VBO3 [R-3, #148] | PBEsol (remark: not the ground state) | net magnetization 0.00 μ_B/atom [experimental value: VBO3 (R-3c): saturation moment per atom 0.362 μB (single crystal, static magnetisation)]
MnGa4 [Im-3m], +2% biaxial strain in the (110) plane | PBEsol+DMFT (remark: not the ground state) | calculated E_gap 0.00 eV [experimental value: unstrained MnGa4 (Im-3m): band gap 0 eV (a metal, no gap)]
Wadsley–Roth Nb12WO33, -1% (100) biaxial strain | HSE06 | distance from niobium to the furthest atom in its first coordination sphere 2.281 Å | (100) out-of-plane strain 1.103 %
Zr2TaCu3 [P4/mmm, #123] | PET-OMat-S (machine-learned potential) | elastic stiffness c44 49.08 GPa | Poisson's ratio (Voigt–Reuss–Hill average) 0.401
α-MoB2 | LDA | ΔHf -0.35 eV/atom [experimental value: formation enthalpy -96.3 kJ/mol (hexagonal, 298 K)]
Mn3CoPtNi7 [Pmm2, #25] | PBEsol | ΔHf -0.09 eV/atom
Ti4CdSiC2 [P-6m2] | HISS | near-Fermi-level density of states (DOS, window half-width ≈ 0.2 eV) 0.290 states/eV per atom
Ru3Ag2Co2 [C2/m, #12] | r2SCAN (remark: doubtful: it includes the strain energy of another functional's geometry) | ΔHf 0.42 eV/atom